Si2CN4 (Aea2), [010] axis strained uniaxially by +1% / SevenNet-l3i5 (machine-learned potential) / mean atomic volume 13.5 Å³/atom
austenite (iron), [110] axis strained uniaxially by -1.5% / MEAM (force field) / mean atomic volume 11.7 Å³/atom [observed: unstrained Fe (Fm-3m): volume 11.89 Å³/atom (diffraction)]